With DFT (r2SCAN), we obtain for MgZn3S3Se [Amm2] (-1% biaxial strain in the (001) plane) a frequency of the lowest Γ-point optical mode (negative values denote imaginary frequencies) of 65.34 cm⁻¹, an orientationally averaged electronic relative permittivity ε_r,∞ of 5.201 and an orientationally averaged refractive index in the long-wavelength limit of 2.281.
With HSE06+D3, we obtain for C₂N₂ [Pbca] (under 1 GPa) (remark: without LO-TO splitting) an ω_max(Γ) of 2500 cm⁻¹. As measured, C2N2 (Pbca) at ambient pressure has a highest zone-centre phonon of 2340 cm⁻¹ (20 K, Raman spectroscopy).